{"compound": "spinel Al2CdO4", "method": "MACE-MPA-0 (machine-learned potential)", "cell volume per atom [A^3/atom]": 11}
{"compound": "PdCu5", "space_group": "C2/m", "system": "-0.8% biaxial strain in the (010) plane", "method": "MEAM (force field)", "cell volume per atom [A^3/atom]": 12}
{"compound": "Ba3Cr2O7", "space_group": "Cmce, no. 64", "method": "PBE+U", "cell volume per atom [A^3/atom]": 14}
{"compound": "As4In5P", "space_group": "I-4m2, no. 119", "method": "GGA-PBEsol", "cell volume per atom [A^3/atom]": 28}
{"compound": "gamma-AlHO2", "space_group": "Cmc21, no. 36", "system": "(010) in-plane biaxial strain of +0.8%", "method": "PBE+D3(BJ)", "cell volume per atom [A^3/atom]": 8, "lab value": "unstrained AlHO2 (Cmc21): volume 8.16 Å³/atom (diffraction)"}
{"compound": "Nb7Zr", "space_group": "P2/m, no. 10", "system": "(100) in-plane biaxial strain of -2.25%", "method": "SevenNet-0 (machine-learned potential)", "cell volume per atom [A^3/atom]": 18}
{"compound": "CdPbSe2", "space_group": "P-4m2, no. 115", "method": "GGA-PBEsol", "cell volume per atom [A^3/atom]": 33}
{"compound": "γ-Li3O4V", "method": "DFT-LDA", "cell volume per atom [A^3/atom]": 10, "lab value": "Li3O4V (Pmn21): volume 10.65 Å³/atom (diffraction)"}
{"compound": "GaAlP2", "space_group": "R3m", "system": "at 0.5 GPa", "method": "PBE+D3(BJ)", "cell volume per atom [A^3/atom]": 20}
{"compound": "Mg2Zn5O7", "space_group": "Cm", "method": "SevenNet-0 (machine-learned potential)", "cell volume per atom [A^3/atom]": 12}
{"compound": "In3Ni2Pd", "space_group": "Cmmm, no. 65", "system": "(001) in-plane biaxial strain of +3%", "method": "WC", "cell volume per atom [A^3/atom]": 19}
{"compound": "CrNbS4", "space_group": "P-6m2, no. 187", "system": "8 GPa", "method": "rVV10", "remark": "doubtful", "cell volume per atom [A^3/atom]": 16}